Calculated properties

Q: What does SCAN give for Co$_3$Pd$_3$Sb$_2$ [P4mm]?
A: The magnetic moment is 0.62 μB/atom.

Task: estimate the DFT-PBE result for galena (PbS) [Fm-3m] (-1.5% uniaxial strain along [001]) (remark: without LO-TO splitting).
Answer: highest zone-center phonon 86 cm-1
In experiments on unstrained PbS (Fm-3m), the highest zone-centre phonon is 65 cm⁻¹ (at 300 K).

Task: estimate the PBE+U result for In2Fe4O9 [Pbam].
Answer: formation energy -1.54 eV/atom

Q: What does DFT-r2SCAN give for Hg$_4$PbSiP$_4$ [Amm2] (at 4 GPa)?
A: The computed band gap is 0.00 eV.

Q: What does DFT-PBEsol give for TiTa$_2$WCo$_8$ [P3m1] (remark: doubtful)?
A: The magnetic moment is 0.17 μB/atom.

Task: estimate the DFT-PBEsol result for RuNbO$_4$ [Cmmm].
Answer: lowest optical phonon at the zone centre (negative if imaginary) -184.8 cm⁻¹

Task: estimate the DFT (LDA) result for WCo [Pm-3m].
Answer: magnetic moment 0.00 μB/atom

Task: estimate the DFT-r2SCAN result for GdPtHgZn [F$\bar{4}$3m] (remark: doubtful: it includes the strain energy of another functional's geometry).
Answer: formation energy -0.55 eV/atom

Task: estimate the DFT-PBEsol result for Al$_3$GaN$_4$ [Pm$\bar{3}$m] (remark: without LO-TO splitting).
Answer: highest zone-center phonon 676 cm-1

Q: What does DFT-PBE give for GaY2N3 [P3m1]?
A: The elastic constant C13 is 97.83 GPa, the elastic constant C33 is 130.3 GPa and the elastic constant C44 is 45.44 GPa.

Task: estimate the GW (G₀W₀@PBEsol) result for W2SeTe3 [P3m1].
Answer: computed band gap 0.86 eV

Task: estimate the PET-OMat-S+D3(BJ) (machine-learned potential) result for Ga$_2$Al$_5$As$_7$ [C2] ((100) in-plane biaxial strain of -3%).
Answer: energy relative to the unstrained cell 15.47 meV/atom and mean in-plane stress, positive in tension -3.750 GPa

Q: What does DFT-PBE give for NiCuAl$_2$ [P4/mmm] ((001) in-plane biaxial strain of +1%)?
A: The strain normal to the (001) plane is -1.322 %.

Q: What does RPBE+D3 give for AlBNP [P$\bar{6}$m2] (+1% strain applied along the [11$\bar{2}$0] axis)?
A: The energy relative to the unstrained cell is 1.593 meV/atom and the uniaxial stress, positive in tension is 3.625 GPa.

Task: estimate the PET-OMat-S (machine-learned potential) result for InAlN$_2$ [Pna2$_1$].
Answer: formation energy -0.70 eV/atom

Q: What does PBE+U give for K$_4$Fe$_2$O$_5$ [P2$_1$/c]?
A: The lattice constant a is 6.534 Å, the lattice constant b is 6.013 Å, the lattice constant c is 10.09 Å and the β of the conventional cell is 103.1 °.